Calculated properties

| Formula | Symmetry | Case | Method | Remark | Cell volume per atom [Å³ per atom] | experimental value |
|---|---|---|---|---|---|---|
| Fe4ScY | F-43m | - | SevenNet-l3i5 (machine-learned potential) | - | 15.2 | - |
| Cd2MgTe3 | P3m1 | +2% isotropic strain within the (0001) plane | PET-OMat-S+D3(BJ) (machine-learned potential) | - | 34.9 | - |
| SnTiBa2O6 | P4/mmm | pressurized to 3 GPa | SevenNet-l3i5 (machine-learned potential) | - | 13.6 | - |
| Au3As | Pm-3m | - | PET-OMAD-S (machine-learned potential) | - | 17.4 | - |
| MgSnO2 | Imma | - | PBE+D3(BJ) | - | 16.4 | - |
| FeLaSi | P4/nmm | - | PBE | - | 20.1 | - |
| Ga2NP | P3m1 | - | PBEsol | - | 15.5 | - |
| cuprite copper(I) oxide | - | +0.8% isotropic strain within the (110) plane | rigid-ion Morse (force field) | - | 13.0 | unstrained Cu2O (Pn-3m): volume 12.97 Å³/atom (diffraction) |
| B2 PdTi | - | - | PET-MAD-S 1.6 (machine-learned potential) | - | 15.7 | volume 16.08 Å³/atom (diffraction) |
| trigonal Te | P3221 | - | LDA | - | 32.1 | volume 33.94 Å³/atom (diffraction) |
| MoSSe | P63mc | - | GFN1-xTB (tight binding) | doubtful: it relaxed to a cell whose proportions differ from the given one's by over 8% | 18.9 | - |
| ordered As2S2Te0.5Se0.5 | Imm2 | ε_[100] = -1.5%, uniaxial | r2SCAN+D3(BJ) | - | 27.8 | - |
| GaAlAsP | Cm | - | PET-OMat-S (machine-learned potential) | - | 22.2 | - |
| CsCl-type CsBr | Pm-3m | - | PBEsol | - | 38.3 | - |
| D019 SnFe3 | - | +0.5% isotropic strain within the (0001) plane | PET-OMat-S (machine-learned potential) | - | 14.0 | unstrained SnFe3 (P63/mmc): volume 13.98 Å³/atom (diffraction) |
| Zr2SnSrO6 | Pmm2 | - | PBE | - | 14.8 | - |
| NbMoHfN3 | Imm2 | - | vdW-DF-C09 | - | 10.9 | - |
| C54 TiSi2 | Fddd | - | PBEsol | - | 13.8 | volume 14.14 Å³/atom (diffraction) |
| rock-salt GeS | Fm-3m | - | PBE+SOC | - | 20.1 | GeS (Pnma): volume 20.48 Å³/atom (diffraction) |
| lithium calcium aluminum fluoride (LiCAF) | - | - | SevenNet-l3i5 (machine-learned potential) | - | 12.1 | volume 11.63 Å³/atom (diffraction) |
| Cd2LaSbO6 | R-3 | - | PBEsol | - | 14.0 | - |
| MoCr3O12 | P4mm | - | PBEsol | - | 13.8 | - |
| CoFeGdGe2 | I-4m2 | - | PBEsol | - | 15.5 | - |
| ordered MoS1.25Se0.75 | Pm | -0.8% isotropic strain within the (001) plane | PET-OMAD-S+D3(BJ) (machine-learned potential) | - | 17.0 | - |